Simulation summary

formula	space group	system	theory	remark	result	lab value
Cu3Ni (111) surface	Pm-3m	d_slab = 6.1 Å	PBE	-	work function 4.79 eV	-
RuCuAl4	I422	-	r2SCAN	-	density of states within about 0.4 eV of the Fermi level 0.443 states/eV per atom	-
Hf4AlN3	P63/mmc	-	PBEsol	-	lattice constant a 3.165 Å; lattice constant c 24.59 Å	-
Li2NbBiO6	R3	zirconium-for-bismuth substitution (Zr_Bi), substituted fraction x = 1/4	MACE-MPA-0 (machine-learned potential)	-	substitution energy -6.77 eV	-
ScAlN2	P4/mmm	(110) surface, 12.8 Å film	HSE06	-	calculated band gap 2.34 eV	-
NiAgCu4	Cm	-	PBE	-	shortest distance between two atoms 2.536 Å	-
Au3AgIn	P3m1	(11-20) surface, 4.6 Å film	LDA	doubtful	density of states within about 0.2 eV of the Fermi level 0.292 states/eV per atom	-
Sn2GeSi5	Amm2	neutral Si-on-Ge antisite, 32-atom cell	r2SCAN	-	mean outward shift of the defect site's first shell of neighbours -0.034 Å; largest shift of a host atom 0.036 Å	-
NbS2	I41/amd	-	PET-MAD-S 1.6 (machine-learned potential)	-	volume 18.9 Å³/atom	-
LaYTaNbO8	P2	-	PBE	-	density 6.561 g/cm³; mean distance to the nearest neighbour 1.999 Å; lattice constant a 5.235 Å; lattice constant b 5.640 Å; lattice constant c 5.432 Å; β of the conventional cell 96.44 °	-
WSi2	-	slab model of the (110) surface, thickness: approx. 11 Å	PBE	-	density of states within about 0.2 eV of the Fermi level 0.467 states/eV per atom	-
rutile SnO2 (001) surface	P42/mnm	d_slab = 4.8 Å	LDA	-	ionization potential 6.36 eV	SnO2 (P42/mnm): ionisation energy 8.6 eV
SnGe2CSi8	C2	-	r2SCAN	-	volume 19.5 Å³/atom	-
2H-WSe2	-	chlorine-for-selenium substitution (Cl_Se), substituted fraction x = 1/16	PBE+D3(BJ)	doubtful: the cell may not be fully relaxed	net spin moment of the cell 0.220 μB; largest spin moment on one atom 0.040 μB	-
WPtNi	Imm2	(010) surface, 7.5 Å film	PBEsol	-	work function 5.05 eV	-
MnFe3	Cmmm	-	PBEsol	without LO-TO splitting	highest zone-center phonon 334 cm-1	-
auricupride (AuCu3)	-	(111) slab, d_slab = 6.5 Å	PET-MAD-S 1.6 (machine-learned potential)	-	surface energy 1.35 J/m2	-
rock-salt KBr	Fm-3m	-	GW (G0W0@PBE)	-	calculated band gap 7.09 eV	band gap 7.4 eV
AlB2-type CrB2 (11-20) surface	P6/mmm	d_slab = 4.4 Å	PBEsol	-	work function 5.63 eV	CrB2 (P6/mmm): work function 3.1 eV (thermionic emission)
SiSe2 (110) surface	I-42d	d_slab = 6.3 Å	HSE06@PBE	-	calculated smallest direct gap 2.779 eV	-
ZrTi2N3	P2/m	-	r2SCAN	doubtful: it includes the strain energy of another functional's geometry	formation energy -1.91 eV/atom	-
β-Si3N4	P63/m	(0001) surface, 7.3 Å film	PBE+D3(BJ)	-	calculated smallest direct gap 1.855 eV	bulk Si3N4 (c (cubic), Fd-3m): band gap 4.8 eV
CdI2-type HfS2	-	-	LDA	-	electron effective mass 0.52 m_e	-
trigonal Te (0001) surface	P3121	d_slab = 9.9 Å	PBE	-	surface energy 0.35 J/m2	-
NaNbSeS	P-6m2	(11-20) surface, 8.5 Å film	PBE	-	electron affinity 3.25 eV	-
Sn3SeTe2 (10-10) surface	P-3m1	d_slab = 11.4 Å	PBEsol	doubtful: the gap is so narrow that the bands may be crossed or inverted	calculated band gap 0.03 eV	-
Au3Cu	Pm-3m	-	PBEsol	-	density of states within about 0.2 eV of the Fermi level 0.316 states/eV per atom; mean Fermi velocity 8.232 10⁵ m/s	-
InAlPSb (11-20) surface	R3m	d_slab = 8.5 Å	PBEsol	-	ionization potential 5.09 eV	-
ordered GeSe0.75S0.25	-	2D slab	LDA	-	formation energy -0.15 eV/atom	-
Sc2In2AlN5 (010) surface	Imm2	d_slab = 6.8 Å	AM05	doubtful: it includes the strain energy of another functional's geometry	surface energy 1.10 J/m2	-
ordered W0.5Mo0.5S2	P-6m2	-	r2SCAN+D3(BJ)-ATM	-	volume 18.2 Å³/atom	-
TiMoP2 (010) surface	Imm2	d_slab = 6.6 Å	PBE	-	mean distance to the nearest neighbour 2.454 Å; distance between the film's outermost nuclei 5.379 Å; shortest distance between two atoms 2.372 Å	-